Q: What does hybrid DFT (HSE06) give for Bi1 Br6 Cs1 Sr1 [P312] (-0.8% biaxial strain in the (11-20) plane)?
A: The calculated VBM–CBM gap is 4.47 eV.

Q: What does SOGGA give for Al2 Nb1 Rh1 Ru2 [P4mm]?
A: The E_f is -0.64 eV/atom.

Task: estimate the DFT (PBEsol) result for Mg3Y6Cu2Ni [Cmmm] (+1% biaxial strain in the (010) plane, other dimensions held).
Answer: lowest ω_opt(Γ) (< 0 if imaginary) 58.76 1/cm

Task: estimate the DFT (PBEsol) result for yttrium selenide fluoride (YSeF) [P-6m2].
Answer: elastic stiffness constant C13 44.46 GPa, elastic stiffness constant C33 165.5 GPa, elastic stiffness constant C44 48.18 GPa, Poisson's ratio ν_H in the Hill approximation 0.283, v_L (polycrystal) 5.373 km s⁻¹ and v_t (polycrystal) 2.956 km s⁻¹

Q: What does DFT (r2SCAN) give for quaternary Heusler MnCoNiSn [F-43m]?
A: The unit-cell parameter a is 6.038 Å, the mass density is 8.791 g/cm3, the mean nearest-neighbor separation is 2.614 Å, the min. Mn–1NN distance is 2.614 Å and the maximum distance from Mn to its first-shell neighbors is 2.614 Å.

Q: What does hybrid DFT (HSE06) give for O4 Pb1 Zr1 [I41md]?
A: The lowest ω_opt(Γ) (< 0 if imaginary) is 63.16 1/cm.

Q: What does hybrid DFT (HSE06) give for As1 B4 N2 P1 [R3m] (+2.4% uniaxial strain along [11-20])?
A: The calculated VBM–CBM gap is 0.59 eV.

Task: estimate the optB86b-vdW result for Cd3 Co2 Fe1 Rh3 Sc3 [Imm2] (remark: doubtful: it includes the strain energy of another functional's geometry).
Answer: E_f -0.27 eV/atom

Task: estimate the optB88-vdW result for Fe1 Ni1 Pt2 [Cmmm].
Answer: electronic DOS in a window of about ±0.4 eV centered on the Fermi energy 0.976 states/eV per atom, near-E_F spin polarization -53.28 % and highest spin magnetic moment among all atomic sites 3.179 μ_B

Task: estimate the SevenNet-l3i5 (machine-learned potential) result for Au4 La3 Lu1 O4 [I4mm] (remark: without LO-TO splitting).
Answer: highest optical phonon frequency at Γ 510 1/cm

Task: estimate the hybrid DFT (HSE06) result for BaIn2Ga2 [I4/mmm] (at 2 GPa) (remark: without LO-TO splitting).
Answer: highest optical phonon frequency at Γ 226 1/cm

Q: What does HSE06+D3(BJ) give for Zr4P2Se3S [Pm] (-0.75% uniaxial strain along [100]) (remark: doubtful)?
A: The electronic DOS in a window of about ±0.2 eV centered on the Fermi energy is 0.263 states/eV per atom.

Task: estimate the r2SCAN+D3(BJ) result for Al3 As1 B1 P1 Sb2 [Amm2].
Answer: average volume per atom 22.5 A^3/atom

Q: What does r2SCAN+rVV10 give for Ag5 Ba2 La1 S1 Se5 [Cm]?
A: The directionally averaged hole effective mass (harmonic mean) is 0.637 m_0.

Q: What does DFT (PBEsol) give for YZrLi2 [Fm-3m]?
A: The E_f is 0.34 eV/atom.

Q: What does DFT (PBEsol) give for Au1 I2 K3 [I4/mmm]?
A: The average volume per atom is 41.1 A^3/atom.

Q: What does WC give for chalcostibite CuSbS2 [Pnma] (-0.8% biaxial strain in the (001) plane)?
A: The average volume per atom is 20.3 A^3/atom.
When unstrained CuSbS2 (Pnma) is measured, the volume is 20.69 Å³/atom (diffraction).

Task: estimate the r2SCAN+rVV10 result for Al1 Ti2 [I4/mcm].
Answer: average volume per atom 16.9 A^3/atom

Q: What does optB88-vdW give for F2 O6 P2 Ti1 [P-3m1] (remark: doubtful: it relaxed to a cell whose proportions differ from the given one's by over 8%)?
A: The average volume per atom is 12.2 A^3/atom.

Task: estimate the DFT (r2SCAN) result for Ca1 Cd1 Ge1 [P4/nmm].
Answer: mass density 5.257 g/cm3, mean nearest-neighbor separation 2.925 Å, unit-cell parameter a 4.399 Å, unit cell dimension c 7.348 Å and average Cd-site bond length (12 nearest neighbors) 3.089 Å

Task: estimate the EAM (force field) result for Ag9 Cu1 [P4/mmm].
Answer: elastic stiffness constant C44 48.18 GPa, Poisson's ratio ν_H in the Hill approximation 0.366, v_L (polycrystal) 3.811 km s⁻¹, v_t (polycrystal) 1.751 km s⁻¹ and Debye characteristic temperature from elastic data 230.0 K

Q: What does MACE-MPA-0 (machine-learned potential) give for La3 Ru1 Sb1 [Pm-3m]?
A: The E_f is -0.55 eV/atom.

Q: What does DFT (PBEsol) give for ordered K0.5Na0.5ZnP [P-3m1] (remark: without LO-TO splitting)?
A: The highest optical phonon frequency at Γ is 337 1/cm.

Task: estimate the MACE-MPA-0 (machine-learned potential) result for Zn2CoSn [P63/mmc] (remark: without LO-TO splitting).
Answer: highest optical phonon frequency at Γ 239 1/cm

Q: What does DFT (LDA) give for Rb2AsBr5 [I4mm]?
A: The average volume per atom is 33.3 A^3/atom.

Task: estimate the HSE06+D3(BJ) result for Cl1 H2 Se1 [P1] (at 4 GPa).
Answer: calculated lowest direct bandgap 3.666 eV

Task: estimate the hybrid DFT (HSE06) result for Ca1 Ge1 O6 Se1 [P312].
Answer: lowest ω_opt(Γ) (< 0 if imaginary) 187.8 1/cm

Task: estimate the hybrid DFT (HSE06) result for As1 H1 Ti1 [F-43m] (remark: without LO-TO splitting).
Answer: highest optical phonon frequency at Γ 329 1/cm

Q: What does WC give for Ga2 Y1 Zn2 [I4/mmm]?
A: The electronic DOS in a window of about ±0.2 eV centered on the Fermi energy is 0.250 states/eV per atom.

Task: estimate the DFT (r2SCAN) result for Be3 Hg1 S3 Se1 [R3m].
Answer: average volume per atom 17.6 A^3/atom

Q: What does optB88-vdW give for ZrGeO4 [I41/a]?
A: The E_f is -2.79 eV/atom.

Task: estimate the DFT (r2SCAN) result for Cd1 Pb3 S5 Sn1 [R3m] (-0.5% uniaxial strain along [0001]).
Answer: average volume per atom 24.8 A^3/atom